{"formula": "orthorhombic InGaO₃", "sg": "Cmc2₁, #36", "case": "(010) biaxial strain, ε = +2%", "xc": "SevenNet-l3i5+D3(BJ) (machine-learned potential)", "cell volume per atom [Å3/atom]": 13.0, "experiment": "unstrained InGaO3 (P63/mmc): volume = 11.42 Å³/atom (diffraction)"}
{"formula": "monoclinic LaYFe₂CGe₂", "sg": "Cm, #8", "case": "uniaxial strain ∥ [100]: -0.5%", "xc": "DFT-PBEsol", "cell volume per atom [Å3/atom]": 16.6}
{"formula": "tetragonal TaCo₃Si₅", "sg": "I4̄m2, #119", "xc": "DFT-PBEsol", "cell volume per atom [Å3/atom]": 13.3}
{"formula": "cubic MoC (molybdenum monocarbide)", "sg": "F4̄3m, #216", "xc": "MACE-MPA-0 (machine-learned potential)", "cell volume per atom [Å3/atom]": 12.7}
{"formula": "Sc3ZrIr2Rh2", "sg": "P4mm", "xc": "DFT-PBEsol", "cell volume per atom [Å3/atom]": 16.5}
{"formula": "tetragonal Fe₃GaZn₂", "sg": "P4/mmm, #123", "xc": "DFT-r2SCAN", "cell volume per atom [Å3/atom]": 12.9}
{"formula": "orthorhombic AgInTe₂ (silver indium telluride)", "sg": "Amm2, #38", "xc": "MACE-MPA-0 (machine-learned potential)", "cell volume per atom [Å3/atom]": 35.2, "experiment": "AgInTe2 (I-42d): volume = 33.02 Å³/atom (diffraction)"}
{"formula": "rhombohedral sulphur", "case": "(112̄0) biaxial strain, ε = -0.75%", "xc": "HSE06+D3", "cell volume per atom [Å3/atom]": 25.7, "experiment": "unstrained S (R-3): volume = 24.10 Å³/atom (diffraction)"}
{"formula": "orthorhombic InGaSTe", "sg": "Ima2, #46", "case": "at 1.5 GPa", "xc": "DFT-PBEsol", "cell volume per atom [Å3/atom]": 24.4}
{"formula": "monoclinic KTlO", "sg": "C2/m, #12", "case": "uniaxial strain ∥ [100]: -0.8%", "xc": "DFT-r2SCAN", "cell volume per atom [Å3/atom]": 23.4, "experiment": "unstrained KTlO (C2/m): volume = 23.41 Å³/atom (diffraction)"}
{"formula": "beta-silver gallium oxide", "case": "(100) biaxial strain, ε = +0.5%", "xc": "DFT-r2SCAN", "cell volume per atom [Å3/atom]": 13.7, "experiment": "unstrained AgGaO2 (Pna21): volume = 13.59 Å³/atom (293 K, diffraction)"}
{"formula": "rhombohedral SiPH₆F", "sg": "R3m, #160", "xc": "HSE06+D3", "cell volume per atom [Å3/atom]": 14.3}